{"compound": "triclinic BiO₄Ru", "space_group": "P1", "method": "HSE06", "calculated lowest direct bandgap [eV]": 1.84, "mass per unit volume [g cm⁻³]": 8.25, "decomposition energy ΔE_d (compound minus competing phases) [meV atom⁻¹]": 18}
{"compound": "monoclinic Ba₄S₅Te", "space_group": "C2/m", "method": "r²SCAN+rVV10", "formation energy from the elements [eV/atom]": -1.83}
{"compound": "monoclinic Pd₇Se₂", "space_group": "P2₁/c", "method": "r²SCAN", "formation energy from the elements [eV/atom]": -0.17}
{"compound": "monoclinic Ag₅AlS₄", "space_group": "P2₁", "method": "r²SCAN+rVV10", "volume per atom [Å^3/atom]": 20.5}
{"compound": "hexagonal PtScSi", "space_group": "P6̄2m", "method": "r²SCAN", "net magnetic moment μ [μB per atom]": 0.00}
{"compound": "orthorhombic cadmium tin diarsenide (CdSnAs₂)", "space_group": "Pna2₁", "system": "(120) surface plane", "method": "r²SCAN+rVV10", "valence band maximum below the vacuum level [eV]": 5.04}
{"compound": "monoclinic FNbO", "space_group": "P2/m", "method": "r²SCAN", "mass per unit volume [g cm⁻³]": 4.60, "decomposition energy ΔE_d (compound minus competing phases) [meV atom⁻¹]": 61, "atomization energy per atom [eV/atom]": 6.17, "density of states at the Fermi level [per eV per atom]": 0.12}
{"compound": "monoclinic Al₂KO₆Sb", "space_group": "P2/m", "method": "r²SCAN", "mass per unit volume [g cm⁻³]": 3.86, "decomposition energy ΔE_d (compound minus competing phases) [meV atom⁻¹]": 66, "atomization energy per atom [eV/atom]": 5.24}
{"compound": "NiPd6Sb", "space_group": "Fm-3m", "method": "r²SCAN", "net magnetic moment μ [μB per atom]": 0.00}
{"compound": "trigonal Bi₂Te₅V", "space_group": "P3̄m1", "method": "r²SCAN+rVV10", "remark": "the magnetic order is undecided", "largest site-resolved magnetic moment [μB]": 2.70, "μ_0M [T]": 0.14, "energy of the lowest non-ferromagnetic order relative to the ferromagnetic state [meV per magnetic atom]": 0.0}
{"compound": "kamiokite (Fe₂Mo₃O₈)", "experimental value": "ordered moment 4.61 μB (hexagonal polar, for Fe, 1.7 K, neutron powder diffraction)", "method": "r²SCAN+U", "largest site-resolved magnetic moment [μB]": 3.45, "μ_0M [T]": 0.00, "energy of the lowest non-ferromagnetic order relative to the ferromagnetic state [meV per magnetic atom]": -8}
{"compound": "orthorhombic Ge₈MgRb₆", "space_group": "Fmm2", "method": "HSE06", "calculated lowest direct bandgap [eV]": 1.63, "bandgap calculated with spin–orbit coupling (SOC) [eV]": 1.63, "mass per unit volume [g cm⁻³]": 3.55, "decomposition energy ΔE_d (compound minus competing phases) [meV atom⁻¹]": -16}
{"compound": "orthorhombic CMgPd", "space_group": "Pmmn", "method": "r²SCAN", "net magnetic moment μ [μB per atom]": 0.00}
{"compound": "tetragonal AgF₄Tl", "space_group": "I4₁/a", "method": "G0W0 from HSE06", "smallest direct quasiparticle gap from G0W0 on top of HSE06 [eV]": 2.24, "E_g^dir − E_g (HSE06+G0W0) [eV]": 0.00}
{"compound": "BiScO2", "space_group": "R-3m", "method": "r²SCAN+rVV10", "net magnetic moment μ [μB per atom]": 0.00}
{"compound": "trigonal CuFeGaO₅Rh", "space_group": "P3m1", "method": "r²SCAN+U+rVV10", "remark": "with a gain too small to trust", "spin-spiral twist rate q [° per nm]": 764}